r2SCAN run on tetragonal BiLi3O4 (P42/mnm) finished: density ρ = 6.08 g/cm3, energy above the convex hull of competing phases = -38 meV atom⁻¹, atomization energy per atom = 3.97 eV/atom
HSE06 run on SrBiO2Cl (Cmcm) finished: calculated smallest direct band-gap energy Eg,dir = 4.58 eV, density ρ = 5.98 g/cm3, energy above the convex hull of competing phases = 7 meV atom⁻¹ [measured: band gap 3.5 eV (powder)]
r2SCAN run on LiMgPdIn (F-43m) finished: volume per atom = 17.1 Å3/atom
r2SCAN run on orthorhombic TaCu3Te2S2 (Cmm2) finished: volume per atom = 23.5 Å3/atom